DFT results

| Formula | Symmetry | Case | Functional | Result | expt. |
|---|---|---|---|---|---|
| cubic potassium hexafluorosilicate | - | - | PBEsol | volume 14.7 Å3/atom | volume 14.95 Å³/atom (298 K, diffraction) |
| AlAs3Ga2 | Imm2, #44 | - | LDA | calculated energy gap 0.51 eV | - |
| HfZr3Se8 | Pmm2 | - | PBEsol | ρ 6.470 g/cm3; mean distance to the closest neighbouring atom 2.664 Å; lattice parameter a 4.587 Å; b-axis lattice constant 9.162 Å; c-axis lattice parameter 6.620 Å; mean first-shell distance ⟨R⟩ for the Se site 2.946 Å | - |
| Al4As3P | Pmm2, #25 | (001) in-plane biaxial strain of +1% | CHGNet 0.3.0 (machine-learned potential) | volume 22.8 Å3/atom | - |
| Ge2PdPt5Si | Pm, #6 | - | PBEsol | density of states within about 0.2 eV of the Fermi energy 0.232 states/eV per atom | - |
| chalcopyrite zinc silicon arsenide | I-42d, #122 | - | PET-OMAD-S (machine-learned potential) | elastic stiffness constant C44 57.77 GPa; Poisson's ratio (Voigt–Reuss–Hill average) 0.245; polycrystalline longitudinal elastic wave velocity vl 5.235 km s⁻¹; transverse wave speed cT in a polycrystalline solid 3.042 km s⁻¹; Debye characteristic temperature from elastic data 362.0 K | Debye temperature 347 K (chalcopyrite, calorimetric, 0 K value, low-temperature specific heat) |
| H4FeNiO4 | P2/m | - | rVV10 | E_f -0.96 eV/atom | - |
| In3N7Sc4 | R-3m, #166 | ordering with R-3m symmetry, 29% of pairs unlike | WC | volume 11.9 Å3/atom | - |